With LDA, we obtain for TiSiO4 (space group Cmmm) (remark: without LO-TO splitting) a highest zone-center phonon of 871 cm-1.

Calculations on Zr<sub>2</sub>SiN<sub>4</sub> (space group #6) with SevenNet-l3i5+D3(BJ) (machine-learned potential) (remark: doubtful: it relaxed to a cell whose proportions differ from the given one's by over 8%; without LO-TO splitting) yield a highest zone-center phonon of 977 cm-1.

Calculations on AlIn<sub>3</sub>As<sub>4</sub> (space group #215) (on the lattice of AlGa3As4) with LDA (remark: without LO-TO splitting) yield a highest zone-center phonon of 421 cm-1.

With PBEsol, we obtain for ZnTeO<sub>4</sub> (space group #216) (remark: without LO-TO splitting) a highest zone-center phonon of 884 cm-1.

Calculations on WO<sub>3</sub> (space group #221) (-0.75% biaxial strain in the (001) plane) with PBEsol (remark: without LO-TO splitting) yield a highest zone-center phonon of 604 cm-1.

With Stillinger-Weber (force field), we obtain for CdHgSe2 (space group P3m1) (+1.2% uniaxial strain along [1-100]) (remark: without LO-TO splitting) a highest zone-center phonon of 248 cm-1.

With SevenNet-0 (machine-learned potential), we obtain for Ir2Cu (space group Fm-3m) (remark: without LO-TO splitting) a highest zone-center phonon of 239 cm-1.

With r2SCAN+D3(BJ), we obtain for cubic SrTiO3 (space group Pm-3m) (+3% biaxial strain in the (001) plane) (remark: without LO-TO splitting) a highest zone-center phonon of 540 cm-1. In experiments on unstrained SrTiO3 (cubic perovskite, Pm-3m), the highest zone-centre phonon is 544 cm⁻¹ (single crystal, 300 K, infrared ellipsometry).

Calculations on ZrHf<sub>4</sub>N<sub>5</sub> (space group #139) with PET-OMat-S (machine-learned potential) (remark: without LO-TO splitting) yield a highest zone-center phonon of 515 cm-1.

Calculations on Ba<sub>2</sub>AgSb (space group #225) (+1.5% biaxial strain in the (001) plane) with optB88-vdW (remark: without LO-TO splitting) yield a highest zone-center phonon of 86 cm-1.

With PET-OMat-S (machine-learned potential), we obtain for ZrWS<sub>8</sub> (space group #89) (remark: without LO-TO splitting) a highest zone-center phonon of 398 cm-1.

Calculations on wurtzite CdSe (space group P63mc) with LDA (remark: without LO-TO splitting) yield a highest zone-center phonon of 192 cm-1.